Simulation summary

SCAN+rVV10 predicts that a (001)-oriented slab of PaCl4 (about 8 Å thick, with iodine in place of the outermost chlorine) has an ionization potential of 4.72 eV.
DFT-LDA gives a Zr atom occupying a Bi lattice site (site 3 of 3) in Bi3InTe6 (Cm) (1 out of 9) (remark: doubtful: it includes the strain energy of another functional's geometry) a substitution energy of -1.09 eV.
r2SCAN+rVV10 gives a Pb atom occupying a Pt lattice site in 1T-PtSe2 (1 out of 9) a density of states within about 0.4 eV of the Fermi level of 0.130 states/eV per atom.
DFT (PBEsol) gives a neutral vanadium antisite on the Ti site in Hf3TiVN5 (R3m) (supercell size: 40 atoms, reference: pure elements) (remark: doubtful: the cells may differ in a second way, such as a distortion that only some of them made, so their differences needn't come from the stated change) a formation energy of 1.41 eV.
DFT-LDA gives a (001)-oriented NaHF2 surface (Pnnm) (5.2 Å thick film) (remark: doubtful: it includes the strain energy of another functional's geometry) a surface energy of 0.57 J/m2.
DFT (PBEsol) predicts that CaAu4Al8 (I4/mmm) has a formation energy of -0.35 eV/atom.
r2SCAN meta-GGA predicts that the (100) surface of Fr2MgF4 (I4/mmm) (10.5 Å film) has a calculated smallest direct gap of 5.228 eV.
r2SCAN meta-GGA predicts that the (010) surface of MgHgSe2 (Cm) (4.3 Å film) has an ionization potential of 6.12 eV.
MACE-MPA-0 (machine-learned potential) predicts that a (100)-oriented SrSeO3 surface (P21/m) (12.6 Å thick film) has a surface energy of 0.62 J/m2.
r2SCAN meta-GGA gives Sc5GeS5 (C2/m) a mean distance from S to its 4 nearest neighbours of 2.616 Å.
DFT-LDA gives K8Au4P2BiSb (Imm2) (remark: doubtful: it includes the strain energy of another functional's geometry) an energy of mixing from K4Au2PBi and K4Au2PSb in the Amm2 structure of 0.325 meV/atom.
DFT (PBEsol) predicts that Ba2HgSbBi (Cmc21) has a volume of 37.2 Å³/atom.
DFT (PBEsol) gives a (100)-oriented K2CuO2 surface (I4/mmm) (7.7 Å thick film) a magnetic moment of 0.20 μB/atom.
SOGGA gives a sheet of HgTlF6 (P-1) (1 layer) (remark: doubtful: it includes the strain energy of another functional's geometry) a formation energy of -1.35 eV/atom.
MACE-MPA-0 (machine-learned potential) gives rhombohedral Mn5Al8 a formation energy of -0.24 eV/atom. Experimentally, it has a formation enthalpy of -40.8 kcal/mol (298 K).
HSE06 hybrid DFT predicts that a neutral Li antisite on the Y site in Li2LaYTe4 (P2/m) (32-atom supercell) (remark: doubtful: a hybrid seldom loses a moment, so this one has probably kept a false state from its start) has a calculated widest gap near the Fermi level of 1.664 eV, a calculated gap between filled and empty levels of 0.000 eV, a net spin moment of the cell of 0.000 μB and a largest spin moment on one atom of 0.000 μB.
r2SCAN meta-GGA gives Al3GaS2Se4 (P1) a mean distance from Al to its 4 nearest neighbours of 2.368 Å.
r2SCAN meta-GGA gives Ir substituting for Pb in galena (PbS) (Fm-3m) (6.25% Ir) (remark: doubtful) a net spin moment of the cell of 1 μB and a largest spin moment on one atom of 0.296 μB.
HSE06 hybrid DFT gives CrSbS3 (Pnma) a largest spin moment on one atom of 2.976 μB. Measurements on it find an ordered moment of 2.37 μB (for Cr, neutron powder diffraction).
r2SCAN meta-GGA gives Ru8Si9Ge3 (C2) a density of 7.486 g/cm³, a mean distance to the nearest neighbour of 2.358 Å, a lattice constant a of 7.991 Å, a lattice constant b of 7.889 Å, a lattice constant c of 9.002 Å and a β of the conventional cell of 90.24 °.
DFT-LDA predicts that a (100)-oriented SnHgS2 surface (P-1) (3.7 Å thick film) has a surface energy of 0.40 J/m2.
r2SCAN meta-GGA predicts that a (10-11)-oriented TaCo6Ge6 surface (P6/mmm) (11.2 Å thick film) has a surface energy of 1.66 J/m2.
r2SCAN meta-GGA gives a Sn atom occupying a Cr lattice site in AlB2-type CrB2 (1 out of 8) a lattice constant a of 2.998 Å, a lattice constant c of 3.199 Å, a mean distance from the doped site to its 12 nearest neighbours of 2.436 Å and a change in volume per atom of 6.039 %.
BEEF-vdW gives a neutral Si monovacancy (4-fold site) in La2Pt4InSi3 (P-4m2) (supercell size: 30 atoms, reference: pure elements) (remark: doubtful: it includes the strain energy of another functional's geometry) a formation energy of 1.13 eV.